DFT results

Compound	Symmetry	Theory	Result	measured
trigonal Na5Cr(PO4)2F2	P-3, no. 147	r2SCAN+U	volume per atom 12 Å³ per atom	Na5Cr(PO4)2F2 (P3): volume 11.96 Å³/atom (diffraction)
BiAlO3	R3m	DFT (r2SCAN)	ρ 8.40 g/cc; E_compound − E_competing phases 56 meV per atom; energy of cohesion 5.14 eV atom⁻¹	BiAlO3 (perovskite, R3c): density 8.201 g/cm³ (from unit-cell volume)
Na2ZrCl6	P21/c	DFT (r2SCAN)	high-frequency relative permittivity 2.90; lowest optical phonon frequency 34 cm⁻¹; highest Γ-point phonon frequency including LO–TO splitting 350 cm⁻¹; ν(Na) for oscillation in unison with its own images 129 cm⁻¹	-
monoclinic Li2BrO2(ClO2)	Cm, no. 8	r2SCAN+rVV10	theoretical band-gap energy 2.7 eV	-
rhombohedral Zn3WO6	R3, no. 146	hybrid DFT (HSE06)	magnetic moment per atom 0.0 Bohr magnetons per atom	-
trigonal AlGe2Se	P-3m1, no. 164	r2SCAN+rVV10	splitting between the top two valence bands at the VBM 0.00 eV; minimum energy separation to the next conduction band for states near the CBM 0.56 eV; minimum splitting between the top two valence bands near the VBM 0.00 eV; mean in-plane effective mass of holes mh* 0.30 m_e	-
PdZr2Se4	Pm	DFT (r2SCAN)	E_form -1.3 eV atom⁻¹	-
orthorhombic TiO(C2O4)	Imm2, no. 44	r2SCAN+rVV10	static dielectric constant κ 9	-